- ordered Ga₀.₂₅Al₀.₇₅N (P3m1), -1.5% biaxial strain in the (0001) plane: PET-MAD-S 1.6 (machine-learned potential) volume 10 Å³ per atom
- zinc-blende GaBi (F-43m): DFT (PBEsol) volume 32 Å³ per atom
- AlNbB₄ (Pmmm), +2.4% biaxial strain in the (100) plane: PET-MAD-S 1.6 (machine-learned potential) volume 9 Å³ per atom
- cubic perovskite lead metastannate (Pm-3m): SevenNet-l3i5 (machine-learned potential) volume 14 Å³ per atom [measured: PbSnO3 (Fd-3m): volume = 15.39 Å³/atom (diffraction)]
- VWN₂ (P3m1): PET-OMat-S (machine-learned potential) volume 11 Å³ per atom
- Sn₂Hf₄SiGeO₁₆ (Pmmm), +0.5% uniaxial strain along [010]: DFT (PBE) volume 12 Å³ per atom
- Pb₂NaTlI₆ (P4/mmm): PET-MAD-S 1.6 (machine-learned potential) volume 50 Å³ per atom
- W₄NbTaTi₂ (P2/m), -0.75% uniaxial strain along [100]: PET-OMat-S (machine-learned potential) volume 17 Å³ per atom
- Nb₃N₂ (R-3m), +2% biaxial strain in the (0001) plane: DFT (PBE) volume 13 Å³ per atom
- C₅SiN₈ (I-4): DFT (PBE) volume 8 Å³ per atom
- 4H-germanium (P6₃/mmc), +4.5% biaxial strain in the (0001) plane: Tersoff (force field) volume 24 Å³ per atom [measured: unstrained Ge (Fd-3m): volume = 22.63 Å³/atom (diffraction)]
- Ti₂PbBaO₆ (Amm2): DFT (PBEsol) volume 13 Å³ per atom
- CdZnTe2 (P3m1): PET-OMAD-S+D3(BJ) (machine-learned potential) volume 30 Å³ per atom
- HfZrTiGeO8 (I-4), +2% biaxial strain in the (001) plane: DFT (PBE) volume 11 Å³ per atom
- AlGa₄ScN₆ (P3m1): DFT (PBE) volume 12 Å³ per atom
- Al₂GaInO₆ (R3), +1% biaxial strain in the (0001) plane: SevenNet-l3i5+D3(BJ) (machine-learned potential) volume 10 Å³ per atom
- vanadium aluminum carbide MAX phase (P6₃/mmc), -1% biaxial strain in the (0001) plane: DFT (PBEsol) volume 12 Å³ per atom
- HfO₂ (hafnium oxide) (P4₂/nmc): DFT (LDA) volume 11 Å³ per atom [measured: HfO2 (P21/c): volume = 11.53 Å³/atom (diffraction)]
- LuRbSeTe (Pmm2): DFT (PBE) volume 45 Å³ per atom
- WTe₂ (tungsten ditelluride) (Pmn2₁), +1% uniaxial strain along [010]: PBE+D3(BJ) volume 25 Å³ per atom
- Mo₂VCsO₈ (P-3m1), at 8 GPa: PBE+U volume 16 Å³ per atom [measured: Mo2VCsO8 (P-3m1) at ambient pressure: volume = 18.45 Å³/atom (diffraction)]
- Re₂Ta (I4/mmm): PET-OMat-S (machine-learned potential) volume 16 Å³ per atom
- Mo₃ZrN₄ (P-3m1): DFT (r2SCAN) volume 10 Å³ per atom
- NiCo₃SiGe (P3m1): SevenNet-0 (machine-learned potential) volume 11 Å³ per atom
- ZrSi2O6 (C2): RPBE volume 16 Å³ per atom
- TiRhAl (P3m1): DFT (PBE) volume 15 Å³ per atom
- Ga₃In₅Se₅S₃ (Pm): PBE+D3 volume 27 Å³ per atom
- ordered CdTe₀.₅Se₀.₅ (P-4m2), -4.5% biaxial strain in the (001) plane: PW91 volume 32 Å³ per atom
- Cd5Se4Te (I-4m2): DFT (PBEsol) volume 29 Å³ per atom
- CuAu-I ordered In₀.₅Ga₀.₅As: SevenNet-0 (machine-learned potential) volume 27 Å³ per atom
- C14 Laves phase TiFe2 (P63/mmc): DFT (PBEsol) volume 12 Å³ per atom [measured: volume = 12.89 Å³/atom (diffraction)]
- ZnO (Cmc21): DFT (PBEsol) volume 12 Å³ per atom [measured: ZnO (P63mc): volume = 11.80 Å³/atom (diffraction)]